Computed values

When Ga4C [R-3m] (+0.5% biaxial strain in the (0001) plane) is calculated with r2SCAN, the lattice constant a is 7.543 Å, the lattice constant c is 17.10 Å, the density is 5.161 g/cm³, the mean distance to the nearest neighbour is 2.051 Å, the shortest distance from Ga to its first shell of neighbours is 2.103 Å and the longest distance from Ga to its first shell of neighbours is 2.657 Å.
When Sn7CoIr2 [I4/mmm] is calculated with PBE, the lattice constant a is 9.478 Å and the lattice constant c is 9.375 Å.
When CuPt-ordered In0.5Ga0.5Sb is calculated with PBE, the lattice constant a is 4.544 Å, the lattice constant c is 22.32 Å, the density is 5.343 g/cm³ and the mean distance to the nearest neighbour is 2.740 Å.
We ran PBEsol on SrMgHfTiO6 [F-43m] (at 2 GPa) and found that its lattice constant a is 7.879 Å, its density is 5.898 g/cm³, its mean distance to the nearest neighbour is 2.102 Å, its shortest distance from O to its first shell of neighbours is 1.919 Å, its longest distance from O to its first shell of neighbours is 2.021 Å and its change in volume is -1.064 %.
We ran PBE on HgSiN2 [P3m1] and found that its lattice constant a is 3.134 Å, its lattice constant c is 5.958 Å, its density is 8.410 g/cm³, its mean distance to the nearest neighbour is 1.863 Å, its shortest distance from Si to its first shell of neighbours is 1.639 Å and its longest distance from Si to its first shell of neighbours is 1.639 Å.
When NdCo8As2 [C2/m] is calculated with PBE, the lattice constant a is 10.92 Å, the lattice constant b is 3.780 Å, the lattice constant c is 8.908 Å and the β of the conventional cell is 126.4 °.
When ordered AlP0.5As0.5 [Pmn2_1] (+0.8% isotropic strain within the (001) plane) is calculated with PBEsol, the lattice constant a is 3.966 Å, the lattice constant b is 6.869 Å, the lattice constant c is 6.432 Å, the density is 3.030 g/cm³, the mean distance to the nearest neighbour is 2.401 Å and the shortest distance from Al to its first shell of neighbours is 2.381 Å.
When Li2SrNb2O7 [I4/mmm] (+1% biaxial strain in the (001) plane) is calculated with PBE, the lattice constant a is 4.019 Å, the lattice constant c is 18.11 Å, the density is 4.533 g/cm³, the mean distance to the nearest neighbour is 2.051 Å, the shortest distance from Nb to its first shell of neighbours is 1.875 Å and the longest distance from Nb to its first shell of neighbours is 2.092 Å. In the lab, unstrained Li2SrNb2O7 (I4/mmm) shows a = 3.958, c = 18.011 Å (diffraction).
We ran PBE on NiCoFe2B4 [Pm] (-1% isotropic strain within the (001) plane) and found that its lattice constant a is 3.933 Å, its lattice constant b is 2.954 Å, its lattice constant c is 5.388 Å, its density is 7.229 g/cm³, its mean distance to the nearest neighbour is 1.949 Å and its shortest distance from Fe to its first shell of neighbours is 2.108 Å.
When ordered Ga0.75Al0.25P [R3m] (at 4.5 GPa) is calculated with PBE, the lattice constant a is 3.827 Å, the lattice constant c is 74.96 Å, the density is 3.773 g/cm³, the mean distance to the nearest neighbour is 2.342 Å, the shortest distance from Ga to its first shell of neighbours is 2.341 Å and the longest distance from Ga to its first shell of neighbours is 2.348 Å.
When Na6SbPTe8 [Amm2] is calculated with r2SCAN, the lattice constant a is 11.34 Å, the lattice constant b is 11.24 Å, the lattice constant c is 7.962 Å, the density is 4.294 g/cm³ and the mean distance to the nearest neighbour is 2.840 Å.
We ran PBEsol on V2CO [R-3m] and found that its lattice constant a is 2.925 Å, its lattice constant c is 14.59 Å, its density is 5.986 g/cm³, its mean distance to the nearest neighbour is 2.033 Å, its shortest distance from V to its first shell of neighbours is 1.980 Å and its longest distance from V to its first shell of neighbours is 2.192 Å.